First-principles data

Compound; Symmetry; System; measured; Theory; Remark; Result
NbOCl₃; P4̄2₁m; -; -; r²SCAN+D3(BJ); -; computed energy band gap 3.18 eV
VNiSi; F-43m; -; -; WC; -; "near-Fermi-level density of states (DOS, window half-width ≈ 0.2 eV) 1.319 states/eV per atom; ⟨v_F⟩ 1.442 10⁵ m/s; spin polarisation in the vicinity of the Fermi level 78.42 %; maximum spin magnetic moment on a single atom 0.692 μ_B"
TaNb₂CN₂; Immm; -; -; LAK; -; near-Fermi-level density of states (DOS, window half-width ≈ 0.2 eV) 0.413 states/eV per atom
Ga2Al3AsSb4; Imm2; -; -; PBE0; -; computed direct band gap 1.720 eV
ordered Sn₀.₅Ge₀.₅O₂; P321; at 1 GPa; -; PBEsol; -; average volume per atom 19.8 Å^3/atom
ordered Rb₀.₅K₀.₅Br₀.₅I₀.₅; P4/mmm; +1.2% biaxial strain in the (001) plane; -; PBE+D3; -; computed direct band gap 3.835 eV
Mo₃ReS₄Te₄; Pm; -; -; r2SCAN; -; near-Fermi-level density of states (DOS, window half-width ≈ 0.4 eV) 0.304 states/eV per atom
ZnIn₂SiO₆; R3̄; +3% biaxial strain in the (0001) plane; -; PBEsol; -; "E_strain 23.54 meV atom⁻¹; mean in-plane normal stress in the tension-positive convention 11.44 GPa"
FeCo₂Pd; P4/mmm; on the lattice of FeCo2Ni; -; LDA; -; magnetization M 1.47 μB/atom
In; P6/mmm; -; -; PBEsol; -; "near-Fermi-level density of states (DOS, window half-width ≈ 0.2 eV) 0.558 states/eV per atom; ⟨v_F⟩ 13.01 10⁵ m/s; C11 67.68 GPa; C12 47.76 GPa; C13 12.83 GPa; C33 94.14 GPa"
WMo₂; P3̄m1; -; -; PET-OMAD-S (machine-learned potential); without LO-TO splitting; highest-frequency Γ mode without LO–TO splitting 232 cm-1
ordered Ta₀.₂Nb₀.₈N; P6̄m2; +2.4% biaxial strain in the (11-20) plane, other dimensions held; -; r2SCAN; doubtful; "near-Fermi-level density of states (DOS, window half-width ≈ 0.2 eV) 0.054 states/eV per atom; E_strain 31.34 meV atom⁻¹"
WP2; Cmc21; +2.4% uniaxial strain along [100], other dimensions held; -; PW91; -; near-Fermi-level density of states (DOS, window half-width ≈ 0.2 eV) 0.188 states/eV per atom
CaZn₂N₂; P3̄m1; -; -; PBE; -; average volume per atom 12.7 Å^3/atom
TiMoCo₄; F4̄3m; -; -; EAM (force field); -; "isotropic aggregate V_P 5.654 km s⁻¹; polycrystalline transverse sound velocity 2.915 km s⁻¹; Debye characteristic temperature from elastic data 412.4 K"
NbMoN₂; P3̄m1; -; -; PBE; -; enthalpy of formation -0.72 eV atom⁻¹
TaSi₇C₄Ge₄; P3m1; -; -; PBEsol; -; near-Fermi-level density of states (DOS, window half-width ≈ 0.4 eV) 0.304 states/eV per atom
Li3V3S5Se; Cm; -1.5% biaxial strain in the (001) plane; -; PBEsol; -; "lattice parameter a 16.88 Å; lattice parameter b 3.248 Å; lattice parameter c 6.361 Å; calculated density 3.933 g/cm^3; mean distance to the closest neighbouring atom 2.358 Å; shortest S–neighbor distance in the first coordination shell 2.223 Å"
B2 MgY; Pm3̄m; -; volume = 27.37 Å³/atom (diffraction); LDA; -; average volume per atom 25.4 Å^3/atom
Ag₂Nb₄O₁₁; C2/m; -; -; r²SCAN+rVV10; -; enthalpy of formation -2.41 eV atom⁻¹
HfZrS3Se; P3m1; +2% uniaxial strain along [0001]; -; r²SCAN+rVV10; without LO-TO splitting; highest-frequency Γ mode without LO–TO splitting 335 cm-1
WCo; P-6m2; -; -; LDA; -; average volume per atom 12.8 Å^3/atom
LaFeSb₃; Pbcm; -; -; PBE; -; maximum spin magnetic moment on a single atom 1.480 μ_B
TlNiFeF₆; C2/c; -; -; PBE+U; -; "lattice parameter a 10.45 Å; lattice parameter b 10.44 Å; lattice parameter c 7.303 Å; conventional unit cell angle β 134.3 degrees"